LAK predicts that perovskite-type RbNbO3 [Amm2] has a computed min. direct gap of 4.033 eV.

DFT-PBE predicts that NbTeF2 [P4/mmm] (remark: doubtful: it includes the strain energy of another functional's geometry) has a ΔEf of -1.78 eV per atom.

hybrid DFT (HSE06) predicts that Ga3Al2N5 [R3m] ((0001) biaxial strain, ε = +1.5%) has a computed min. direct gap of 3.510 eV. As measured, Al0.4Ga0.6N (alloy, wurtzite, P63mc) has a band gap of 4.22 eV (film, 295 K, optical transmission).

PBE+U gives NaMnInF6 [P321] a net spin moment of 0.56 μB/atom.

PET-OMat-S+D3(BJ) (machine-learned potential) predicts that Mo2S3Te [P3m1] (-0.75% uniaxial strain along [0001]) (remark: without LO-TO splitting) has a maximum zone-center phonon frequency (no LO-TO splitting) of 447 cm-1.

DFT (LDA) gives YMg4In [F-43m] a density of electronic states g(E) within roughly 0.2 eV on either side of the Fermi level of 0.643 states/eV per atom.

DFT-PBE predicts that a two-dimensional crystal of ReSSe has a minimum optical phonon frequency ω_min at the Γ point (imaginary modes negative) of 132.0 cm-1.

SevenNet-0 (machine-learned potential) gives Sr3ZrTi2O9 [P-3m1] (-3% uniaxial strain along [0001]) a mean atomic volume of 12.9 Å³/atom.

DFT-PBE gives MgZnCl4 [Cmmm] a minimum optical phonon frequency ω_min at the Γ point (imaginary modes negative) of 27.00 cm-1 and a mean high-frequency relative permittivity of 3.389.

DFT-PBEsol gives willemite-II Si3N4 a mass density of 3.435 g/cc, a mean nearest-neighbor separation of 1.752 Å, a unit cell dimension a of 6.473 Å and a min. NN distance for Si of 1.752 Å. Experimentally, Si3N4 (β, P63/m) has a density of 3.2 g/cm³ (whisker).

PET-MAD-S 1.6+D3(BJ) (machine-learned potential) gives K2ClBr [P4/mmm] (pressure: 1.5 GPa) a mean atomic volume of 30.5 Å³/atom.

PET-MAD-S 1.6 (machine-learned potential) predicts that MgSiN2 [R3m] (remark: without LO-TO splitting) has a maximum zone-center phonon frequency (no LO-TO splitting) of 1070 cm-1. In experiments on MgSiN2 (wurtzite-derived orthorhombic, Pna21), the highest zone-centre phonon is 1026 cm⁻¹ (powder, Raman).

DFT (r2SCAN) gives elpasolite Cs2NaYCl6 (pressure: 1.5 GPa) a unit cell dimension a of 10.52 Å, a mass density of 3.365 g/cc, a mean nearest-neighbor separation of 2.832 Å, a min. Y–1NN distance of 2.603 Å, a longest Y–X distance (X = first-shell neighbor) of 2.603 Å and a ΔV/V0 of -5.541 %. Experimentally, Cs2NaYCl6 (elpasolite (cubic K2NaAlF6 type), Fm-3m) at ambient pressure has a = 10.732 Å (powder X-ray diffraction).

rev-vdW-DF2 predicts that SnO [Cmc2_1] has a unit cell dimension a of 4.600 Å, a b of 5.155 Å, a unit cell dimension c of 12.12 Å, a mass density of 6.224 g/cc and a mean nearest-neighbor separation of 2.162 Å. In the lab, it shows a = 5, b = 5.72, c = 11.12 Å (diffraction, on the paper's own axes). In the lab, SnO (tP4, P4/nmm) shows a density of 6.45 g/cm³.

vdW-DF-cx predicts that Pb2ZrSnO6 [P4/mmm] (remark: doubtful) has a reciprocal of the direction-averaged inverse hole effective mass of 0.509 m₀.

LAK predicts that ZrTiN2 [C2/m] (R-3m order) has a density of electronic states g(E) within roughly 0.4 eV on either side of the Fermi level of 0.383 states/eV per atom.